{"compound": "β-Mg2P2O7", "space_group": "C2/m", "system": "(110) surface, 5.0 Å film", "method": "GGA-PBE", "E_vac − E_CBM [eV]": 2.72}
{"compound": "4H-tin(IV) sulfide", "space_group": "P6_3mc, #186", "system": "sheet, 2 monolayers", "method": "DFT-LDA", "E_vac − E_CBM [eV]": 5.50, "measured": "SnS2 (P-3m1): electron affinity 4.2 eV"}
{"compound": "Ge2SeS", "space_group": "Pmc21", "system": "sheet, 3 layers", "method": "HSE06@PBE", "remark": "doubtful", "E_vac − E_CBM [eV]": 3.23}
{"compound": "SiGe", "space_group": "Amm2, #38", "system": "(010) surface, 5.9-Å-thick slab passivated with hydrogen", "method": "GGA-PBE", "E_vac − E_CBM [eV]": 3.29}
{"compound": "Cd3Zn3TeS2Se3", "space_group": "P31m, #157", "system": "(10-10) surface, 6.3 Å slab", "method": "DFT-LDA", "E_vac − E_CBM [eV]": 3.85}
{"compound": "Ga4AlAs5 (gallium aluminum arsenide)", "space_group": "R3m, #160", "system": "(11-20) surface, 8.1 Å slab", "method": "GGA-PBE", "E_vac − E_CBM [eV]": 3.96}
{"compound": "BaCd2Sb2", "space_group": "P-3m1", "system": "(10-11) surface, 11.0 Å film", "method": "GGA-PBEsol", "E_vac − E_CBM [eV]": 3.34}
{"compound": "AuCuO4F2", "space_group": "C2, #5", "system": "sheet, 2 monolayers", "method": "r2SCAN+D3(BJ)", "E_vac − E_CBM [eV]": 6.14}
{"compound": "antimony(III) selenide (Sb2Se3)", "system": "sheet", "method": "PBE+D3(BJ)", "E_vac − E_CBM [eV]": 4.79}
{"compound": "Sn3SeTe2", "space_group": "C2/m, #12", "system": "(010) surface, 13.1 Å slab", "method": "HSE", "E_vac − E_CBM [eV]": 3.80}
{"compound": "CuPt-ordered Ga2PAs", "space_group": "R3m, #160", "system": "(11-20) surface, 4.0 Å slab", "method": "GGA-PBE", "E_vac − E_CBM [eV]": 3.65}
{"compound": "gallium(III) nitride (GaN)", "system": "(10-10) surface, 5.6 Å slab", "method": "RPBE+D3", "E_vac − E_CBM [eV]": 3.74, "measured": "electron affinity 4.06 eV ((10-10) face, scanning tunnelling spectroscopy in vacuum)"}